With r2SCAN, we obtain for GeSi5N8 [I-4] (+4.5% biaxial strain in the (100) plane, other dimensions held) a static dielectric constant of 10. Calculations on α-TeO2 ([110] axis strained by -3.6%, remaining dimensions unchanged) with PBEsol yield a static dielectric constant of 27. When unstrained TeO2 (P41212) is measured, the static permittivity is 23.4 (single crystal, 298 K). Calculations on SnC [P6_3mc, No. 186] with PBEsol (remark: doubtful) yield a static dielectric constant of 14. Calculations on tetragonal CaC2 with PBE yield a static dielectric constant of 10. Calculations on LiBGeO4 [I-4, No. 82] (+1.5% [110]/[001] shear strain) with PBE yield a static dielectric constant of 7. As measured, unstrained LiBGeO4 (I-4) has a static permittivity of 6.28 (polycrystal, 97% dense, Hakki-Coleman microwave resonator). Calculations on H4NF [P63mc] (+0.5% biaxial strain in the (0001) plane) with r2SCAN yield a static dielectric constant of 4. Calculations on Mg2ZnS3 [P-3m1] with PBE yield a static dielectric constant of 31. Calculations on cubic AlSb with LDA yield a static dielectric constant of 13. Experimentally, AlSb (F-43m) has a static permittivity of 11 (zincblende). With LDA, we obtain for BaCaF2Cl2 [P4mm, No. 99] (under uniaxial strain of +0.8% in the [001] direction) a static dielectric constant of 11. With PBEsol, we obtain for Li2HCl [R-3m, No. 166] (under uniaxial strain of +3% in the [1-100] direction) a static dielectric constant of 19. With PBEsol, we obtain for In3AlP4 [R3m] (+2% biaxial strain in the (0001) plane) (remark: doubtful) a static dielectric constant of 14. Calculations on BaSrNI [R3m, No. 160] with PBEsol yield a static dielectric constant of 20. Calculations on CaCdBr4 [P2/m, No. 10] ([001] axis strained by +3%, remaining dimensions unchanged) with PBE+D3(BJ) yield a static dielectric constant of 7. Calculations on CsNa3S2 [C2/m, No. 12] with PBEsol yield a static dielectric constant of 10. With PBE+D3(BJ), we obtain for tetragonal BiOBr a static dielectric constant of 40. Calculations on Ga2AlN3 [P3m1, No. 156] with PBEsol yield a static dielectric constant of 10. With PBEsol, we obtain for cubic BaZrO3 [Pm-3m, No. 221] (initial space group: Pm-3m) a static dielectric constant of 75. Experiment gives BaZrO3 (Pm-3m) a static permittivity of 40 (perovskite, ceramic). Calculations on Na3Cl2Br [Immm, No. 71] with PBE yield a static dielectric constant of 7. Calculations on zinc-blende InP with PBEsol (remark: doubtful) yield a static dielectric constant of 15. Experiment gives it a static permittivity of 12.1 (300 K). Calculations on YLuO3 [P-3m1, No. 164] with PBEsol yield a static dielectric constant of 19. With PBE+D3(BJ), we obtain for rock-salt KCl [Fm-3m, No. 225] a static dielectric constant of 5. Experimentally, it has a static permittivity of 4.8. With PBE, we obtain for beta-cristobalite SiO2 [I-42d, No. 122] ((001) plane strained biaxially by +0.5%) a static dielectric constant of 4. In experiments on unstrained SiO2 (amorphous, silica glass), the static permittivity is 3.8 (298 K). With PBE, we obtain for AlAsO4 [I-4, No. 82] a static dielectric constant of 4. Calculations on AlBN2 [P3m1] (+4.5% biaxial strain in the (0001) plane, other dimensions held) with PBEsol yield a static dielectric constant of 14. Calculations on TiO2 [Fd-3m, No. 227] ((001) plane strained biaxially by +2.25%) with LDA yield a static dielectric constant of 7. Experimentally, unstrained TiO2 (rutile, P42/mnm) has a static permittivity of 100 (298 K). With PBE, we obtain for Mg3SSe2 [Imm2] a static dielectric constant of 7. Calculations on SnSiC2 [P-4m2] (+2.4% biaxial strain in the (001) plane) with PBE yield a static dielectric constant of 13. With PBEsol, we obtain for Al2InGaO6 [P-3m1, No. 164] a static dielectric constant of 12. Calculations on HfSi7C8 [Pm] with PBEsol yield a static dielectric constant of 13. Calculations on SiGe [P-6m2] (+1.6% biaxial strain in the (0001) plane) with r2SCAN (remark: doubtful) yield a static dielectric constant of 13. Calculations on Cs2RbF3 [I4/mmm, No. 139] ((110) plane strained biaxially by +2.4%, remaining dimensions unchanged) with PBE yield a static dielectric constant of 15. Calculations on α-ZrNCl with PBE+D3(BJ) yield a static dielectric constant of 18.